First-principles data

[r²SCAN] BaFe₂B₂O₇ [R32] (remark: not the ground state): unit-cell parameter a = 5.147 Å, unit cell dimension c = 25.59 Å
[HSE] Mg2ZnSSe2 [Cmc21]: unit-cell parameter a = 12.36 Å, cell length b = 7.085 Å, unit cell dimension c = 6.588 Å
[r²SCAN] Sc₈SiAs₃Te₄ [R3̄m], substitutional sulfur on the tellurium site (S_Te) (site 1 of 2), substitution level 1/8: unit-cell parameter a = 7.935 Å, unit cell dimension c = 19.82 Å, average distance from the dopant site to its 6 nearest neighbors = 2.830 Å, relative change in mean atomic volume = -1.967 %
[HSE] ZnGa₂S₄ (zinc gallium sulfide) [P4̄2m], substitutional arsenic on the sulfur site (As_S), substitution level 1/16: unit-cell parameter a = 5.222 Å, unit cell dimension c = 5.477 Å, average distance from the dopant site to its 3 nearest neighbors = 2.424 Å, relative change in mean atomic volume = 1.563 %
[r²SCAN] ZnGaNO [Pca2₁]: unit-cell parameter a = 5.561 Å, cell length b = 6.410 Å, unit cell dimension c = 5.206 Å
[r²SCAN] chalcopyrite AgAlSe₂: unit-cell parameter a = 5.999 Å, unit cell dimension c = 10.93 Å [experiment: a = 5.95, c = 10.71 Å (experiment)]
[r²SCAN] In2GaPAs2 [Pm]: unit-cell parameter a = 7.218 Å, cell length b = 4.167 Å, unit cell dimension c = 10.23 Å
[r²SCAN] intermetallic Nb₃Au₂ [I4/mmm], substitutional tin on the gold site (Sn_Au), substitution level 1/10: unit-cell parameter a = 3.411 Å, unit cell dimension c = 15.35 Å, average distance from the dopant site to its 14 nearest neighbors = 3.080 Å, relative change in mean atomic volume = 0.950 %
[GGA-PBEsol] intermetallic YInBi₂, thin film exposing the (110) face, thickness t ≈ 9 Å: unit-cell parameter a = 5.874 Å, cell length b = 6.476 Å, mean distance to the closest neighbouring atom = 3.177 Å, thickness between the outermost atoms = 5.991 Å
[HSE06+D3] SiTe [Cmc2₁]: unit-cell parameter a = 3.815 Å, cell length b = 14.96 Å, unit cell dimension c = 4.051 Å, volumetric mass density = 4.473 g/cm³, mean distance to the closest neighbouring atom = 2.445 Å, mean spacing of neighbouring layers = 7.480 Å
[r²SCAN] intermetallic CoIn₂ [Fddd]: unit-cell parameter a = 5.167 Å, cell length b = 9.467 Å, unit cell dimension c = 17.68 Å, volumetric mass density = 8.862 g/cm³, mean distance to the closest neighbouring atom = 2.658 Å, minimum nearest-neighbour distance = 2.653 Å [experiment: a = 5.282, b = 9.402, c = 17.846 Å (diffraction, on the paper's own axes), density 8.68 g/cm³ (CuMg2 type)]
[r²SCAN] ordered Mg₀.₄Cd₀.₄Zn₀.₂Te [I4̄m2], substitutional indium on the cadmium site (In_Cd), doped with 10% indium: unit-cell parameter a = 4.551 Å, unit cell dimension c = 32.42 Å, average distance from the dopant site to its 4 nearest neighbors = 2.946 Å, relative change in mean atomic volume = 0.813 %